Calculations on 8H-ZnS in P6$_{3}$mc, No. 186 (+3% [0001] uniaxial strain) with HSE06@PBE yield a calculated smallest direct gap of 2.982 eV. Measurements on unstrained ZnS (8H, P63mc) find a band gap of 3.83 eV.
Calculations on calcite-type VBO$_{3}$ in R$\bar{3}$c, No. 167 (under biaxial strain of +1.2% in the (0001) plane) with PBE yield a net spin moment of 0.40 Bohr magnetons per atom. In experiments on unstrained VBO3 (R-3c), the saturation moment per atom is 0.362 μB (single crystal, static magnetisation).
Calculations on Mg2Zn3O5 in R3m (-0.75% biaxial strain in the (11-20) plane) with PBEsol yield a m$_{e}$* of 0.22 m₀.
Calculations on HfSSe in P3m1, No. 156 with HSE06 yield a calculated VBM–CBM gap of 1.40 eV.
With PBEsol, we obtain for the Cr-Co-Cu-Pb compound CrCoCuPb in F$\bar{4}$3m, No. 216 a formation energy from the elements of 0.50 eV/atom.
With EAM (force field), we obtain for the Ti-Cu-Al compound Ti$_{3}$Cu$_{2}$Al$_{2}$ in I4mm, No. 107 (under biaxial strain of -3% in the (001) plane) (remark: doubtful: it relaxed to a cell whose proportions differ from the given one's by over 8%) a cell volume per atom of 15.7 Å^3/atom.
With PBE+D3(BJ), we obtain for ordered WS$_{1.25}$Se$_{0.75}$ in Cm, No. 8 (25% unlike-species pairs, Cm ordering) a formation energy from the elements of -0.79 eV/atom.
With PET-OMat-S (machine-learned potential), we obtain for lithium tungsten molybdenum nitride (Li$_{12}$WMoN$_{8}$) in P$\bar{4}$m2, No. 115 a shear modulus (VRH average) of 72.59 GPa, an E$_{VRH}$ of 168.2 GPa, a second-order elastic constant C$_{11}$ of 182.7 GPa, a second-order elastic constant C$_{12}$ of 46.94 GPa, a second-order elastic constant C$_{13}$ of 31.59 GPa and a second-order elastic constant C$_{33}$ of 156.6 GPa.
With PET-OMAD-S (machine-learned potential), we obtain for GaBAs$_{2}$ in P$\bar{4}$m2, No. 115 a shear modulus (VRH average) of 56.98 GPa, an E$_{VRH}$ of 141.8 GPa, a second-order elastic constant C$_{11}$ of 178.6 GPa, a second-order elastic constant C$_{12}$ of 34.61 GPa, a second-order elastic constant C$_{13}$ of 60.96 GPa and a second-order elastic constant C$_{33}$ of 162.0 GPa.
Calculations on lithium silver nitride (Li$_{7}$Ag$_{2}$N$_{3}$) in R$\bar{3}$m, No. 166 with PBE yield a m$_{e}$* of 0.24 m₀.
Calculations on titanium tin platinum sulfide (TiSnPt$_{2}$S$_{8}$) in C2/m, No. 12 (under biaxial strain of +3.6% in the (001) plane) with GFN1-xTB (tight binding) (remark: doubtful: it relaxed to a cell whose proportions differ from the given one's by over 8%) yield a direction-averaged hole mass m$_{h}$ (harmonic mean) of 0.879 m₀, a strain energy of 10.09 meV per atom and a mean in-plane normal stress in the tension-positive convention of 2.302 GPa.
Calculations on hafnium molybdenum nitride (HfMoN$_{2}$) in P$\bar{6}$m2, No. 187 (under biaxial strain of -2% in the (0001) plane) with PBE yield a cell volume per atom of 10.6 Å^3/atom.